We ran r²SCAN on the Tm-Au compound TmAu₂ in I4/mmm and found that its average Tm Bader charge is 1.75 e and its average Au Bader charge is -0.87 e.
When the Hf-Tc-Sn compound HfTcSn in I4/mmm is calculated with r²SCAN, the magnitude of the Tc quadrupole coupling constant is 25.8 MHz, the highest NQR transition frequency for Tc is 3.97 MHz, the electric field gradient (EFG) Vzz at tin nuclei is -4.65 ×10²¹ V/m² and the quadrupole asymmetry parameter for tin is 0.00.
We ran r²SCAN on CrCoRu2 in P4/mmm and found that its interband ε2 at 3 eV is 30 and its interband ε2 at 5 eV is 6.9.
When the Hf-Ni-Ir compound HfNi₂Ir in P4/mmm is calculated with r²SCAN, the bulk modulus B0 is 223 GPa.
When Ba3Ir2Si4 in C2/m is calculated with r²SCAN, the real relative permittivity (n² − k²) at 633 nm is 0.46 and the imaginary permittivity ε″ at 633 nm is 7.8.
We ran r²SCAN on Sc2Rh5InGe2 in P4/mbm and found that its volume-specific absorption cross-section σ_abs/V of a small sphere in H₂O (400–700 nm) is 15 μm²/μm³ and its volume-specific absorption cross-section σ_abs/V of a small sphere in H₂O (700–1350 nm) is 4.2 μm²/μm³.
When barium indium phosphide (Ba₃InP₃) in Pnma is calculated with HSE, the computed direct gap Eg^dir is 1.20 eV and the computed Eg (with SOC) is 1.19 eV.
We ran r²SCAN on SnCdGeAsP in P1 and found that its plasma frequency ωp is 0.57 eV, its Fermi velocity vF (rms) is 2.81 ×10⁵ m/s, its bulk resistivity × electron mean free path is 453 ×10⁻¹⁶ Ω m², its minimum plasma frequency is 0.45 eV, its largest principal plasma frequency is 0.68 eV and its ρ × λ (best axis) is 325 ×10⁻¹⁶ Ω m².
When LiCuZrSeS2 in Cmcm is calculated with r2SCAN shifted to the HSE06 gap, the refractive index extrapolated to infinite wavelength is 3.00, the optical permittivity ε_opt is 8.98, the optical constant n at 589 nm is 3.54, the birefringence Δn at long wavelengths is 0.471, the Δn at 589 nm is 1.293 and the energy at which direct absorption first reaches 1 per micrometre is 0.95 eV.
When cesium uranyl bromide in P2₁/c is calculated with r2SCAN+rVV10, the number of electrons in occupied 5p states per Cs atom is 6.0, the centre of gravity of the occupied Cs 5p states with respect to the top of the valence band is -6.26 eV, the number of electrons in occupied 6d states per U atom is 1.9, the centre of gravity of the occupied U 6d states with respect to the top of the valence band is -2.81 eV, the number of electrons in occupied 5f states per U atom is 2.8 and the centre of gravity of the occupied U 5f states with respect to the top of the valence band is -1.88 eV.
We ran r²SCAN on BaIrIn in C2/m and found that its Ba 5d partial density of states at the Fermi level per eV per Ba atom is 0.26, its Ir 5d partial density of states at the Fermi level per eV per Ir atom is 0.75, its In 5s partial density of states at the Fermi level per eV per In atom is 0.020 and its In 5p partial density of states at the Fermi level per eV per In atom is 0.56.
We ran GW (G0W0 from r2SCAN) on Cd2ZnSe3 in Imm2 and found that its computed direct gap Eg^dir is 1.91 eV, its Z(VBM) is 0.78, its quasiparticle weight at the conduction band minimum is 0.81, its computed Eg (with SOC) is 1.82 eV and its computed smallest same-k valence-to-conduction gap with SOC is 1.82 eV. As measured, Cd2ZnSe3 (alloy, P63mc) has a band gap of 1.99 eV (295 K, photoluminescence).